First-principles data

| compound | space group | system | functional | remark | result | measured |
|---|---|---|---|---|---|---|
| orthorhombic Cu<sub>2</sub>ZnSiS<sub>4</sub> | - | - | r2SCAN+rVV10 | - | calculated E<sub>g</sub>^dir 1.81 eV | smallest direct gap = 3.32 eV (wurtz-stannite, 300 K) |
| Al2Mo3O12 | P21/c | - | HSE06+D3 | D3 may have made this false | lattice parameter a 15.263 Å; unit-cell parameter b 8.912 Å; c-axis lattice parameter 15.210 Å; angle β between lattice vectors a and c 109.36 degrees | - |
| Cr2(SO4)3 | R-3 | - | HSE06 | - | μ<sub>spin</sub>(Cr) 2.44 Bohr magnetons | - |
| tetragonal EuIrGe<sub>3</sub> | I4mm, no. 107 | - | PBE | - | G<sub>iso</sub> 42.1 GPa; Young's modulus (isotropic average) 110 GPa; aggregate Poisson's ratio 0.303; elastic tensor component C<sub>11</sub> 160 GPa; elastic tensor component C<sub>12</sub> 46.9 GPa; elastic tensor component C<sub>13</sub> 66.2 GPa | - |
| tetragonal SrFe<sub>2</sub>As<sub>2</sub> | I4/mmm, no. 139 | - | r2SCAN+rVV10 | in its own antiferromagnetic order | net magnetization 0.00 μB/atom | - |
| FeV2O4 | Fd-3m | - | LAK | - | volume per atom 10.9 Å3/atom | volume = 10.79 Å³/atom (diffraction) |
| tetragonal HoPO<sub>4</sub> | I4<sub>1</sub>/amd, no. 141 | - | optB88-vdW | - | formation enthalpy -3.25 eV per atom | formation enthalpy = -1972 kJ/mol (powder, 298.15 K, oxide-melt solution calorimetry) |
| sillenite-type Bi<sub>12</sub>TiO<sub>20</sub> | - | - | r2SCAN+D3 | - | lattice parameter a 10.150 Å | a = 10.202 Å (γ-Bi2O3-like (bcc), oxygen content 40-δ, powder X-ray diffraction) |
| 2H-MoSe<sub>2</sub> | P6<sub>3</sub>/mmc, no. 194 | - | PBE | - | volume per atom 24.1 Å3/atom | - |
| Sc5Pb3 | P63/mcm | - | PBE0 | - | formation enthalpy -0.58 eV per atom | formation enthalpy = -490 kJ/mol, or -0.635 eV per atom (give or take 0.03, by direct synthesis calorimetry) |
| AlB2-type VB<sub>2</sub> | - | - | vdW-DF2 | - | formation enthalpy -0.56 eV per atom | formation enthalpy = -203.9 kJ/mol, or -0.7044 eV/atom (hexagonal) |
| OsSe2 | Pa-3 | - | r2SCAN | - | volume per atom 17.8 Å3/atom | volume = 17.52 Å³/atom (diffraction) |
| columbite-type NiNb<sub>2</sub>O<sub>6</sub> | - | - | vdW-DF-cx | - | formation enthalpy -2.32 eV per atom | - |
| RTA (RbTiO(AsO<sub>4</sub>)) | - | - | B3LYP | of the electrons alone, at long wavelengths | refractive index 1.81; birefringence magnitude 0.0680 | refractive index = 1.8476 (single crystal, at 532 nm, least principal value, 293 K), size of the birefringence = 0.0782 (at 1064 nm) |
| orthorhombic DyFeO<sub>3</sub> | - | - | r2SCAN+D4 | - | formation enthalpy -2.89 eV per atom | formation enthalpy = -1370 kJ/mol (298.15 K, solid-state electrochemical cells and DSC) |
| orthorhombic Re<sub>2</sub>O<sub>7</sub> | P2<sub>1</sub>2<sub>1</sub>2<sub>1</sub>, no. 19 | - | PBEsol | - | volume per atom 15.2 Å3/atom | volume = 14.38 Å³/atom (diffraction) |
| FeSi-type OsSi | P2<sub>1</sub>3, no. 198 | - | revPBE+D3 | - | formation enthalpy -0.51 eV per atom | formation enthalpy = -65.2 kJ/mol (298 K) |
| SbSBr | Pnma | - | PBE0 | - | calculated E<sub>g</sub>^dir 3.17 eV | band gap = 2.22 eV (SbSI type) |
| TiS3 | P21/m | - | SCAN | - | lattice parameter a 5.025 Å; unit-cell parameter b 3.409 Å; c-axis lattice parameter 9.019 Å; angle β between lattice vectors a and c 97.64 degrees | a = 4.948, b = 3.379, c = 8.748 Å (single crystal, single-crystal X-ray diffraction, on the paper's own axes) |
| tetragonal TlInSe2 | I4/mcm | on the r2SCAN+rVV10 structure | HSE06 with spin-orbit coupling | - | calculated E<sub>g</sub>^dir 0.89 eV | smallest direct gap = 1.36 eV (TlSe type, single crystal, forbidden direct transition fit, optical absorption) |
| rock-salt YS | Fm-3m | - | HSEsol | - | incompressibility 108 GPa | bulk modulus = 93 GPa |
| orthorhombic Ru<sub>2</sub>Si<sub>3</sub> | Pbcn, no. 60 | - | optB88-vdW | - | formation enthalpy -0.51 eV per atom | - |
| orthorhombic KH<sub>3</sub>Se<sub>2</sub>O<sub>6</sub> | Pbcn, no. 60 | - | BLYP | - | formation enthalpy -1.01 eV per atom | formation enthalpy = -1329.1 kJ/mol, or -1.1479 eV/atom (polycrystal, 298.15 K, solution calorimetry) |
| monoclinic CsSbSe<sub>2</sub> | P2<sub>1</sub>/c, no. 14 | - | r2SCAN+D4 | - | calculated E<sub>g</sub>^dir 1.78 eV | - |